According to PET-OMAD-S (machine-learned potential), cubic ordered Mg2Si0.75Ge0.25 (space group Pm-3m) has a Hill-averaged shear modulus G_H of 39.97 GPa, an E_VRH of 95.23 GPa, a frequency of the highest optical mode at Γ in the computed cell of 317.2 cm-1, an excess enthalpy over a mechanical mixture of Fm-3m Mg2Si and Fm-3m Mg2Ge of 0.327 meV per atom, a ν_H of 0.191 and a longitudinal sound speed in the polycrystalline material of 6.749 km s⁻¹.
At the DFT-PBEsol level, rocksalt calcium telluride (space group Fm-3m) shows a Hill-averaged shear modulus G_H of 25.62 GPa, an E_VRH of 63.52 GPa, an elastic stiffness constant C11 of 94.57 GPa, an elastic stiffness constant C12 of 13.74 GPa and an elastic stiffness constant C44 of 18.72 GPa.
Measurements on LiI (Fm-3m) find a shear modulus of 10.89 GPa (NaCl structure, polycrystal, 298 K, Voigt-Reuss-Hill average of single-crystal constants, from single-crystal elastic constants), a Young's modulus of 27.45 GPa (NaCl structure, polycrystal, 298 K, Voigt-Reuss-Hill average of single-crystal constants, from single-crystal elastic constants), a C11 of 28.5 GPa (NaCl type, 298 K, adiabatic), a C12 of 14 GPa (single crystal, 298 K) and a C44 of 13.5 GPa (300 K). According to DFT (LDA), rocksalt lithium iodide has a Hill-averaged shear modulus G_H of 17.19 GPa, an E_VRH of 42.24 GPa, an elastic stiffness constant C11 of 49.35 GPa, an elastic stiffness constant C12 of 14.19 GPa and an elastic stiffness constant C44 of 16.94 GPa.
According to PET-OMAD-S (machine-learned potential), hexagonal CaPd5 (space group P6/mmm) has a Hill-averaged shear modulus G_H of 59.90 GPa, an E_VRH of 156.5 GPa, an elastic stiffness constant C11 of 201.3 GPa, an elastic stiffness constant C12 of 88.50 GPa, an elastic stiffness constant C13 of 96.28 GPa and an elastic stiffness constant C33 of 260.0 GPa.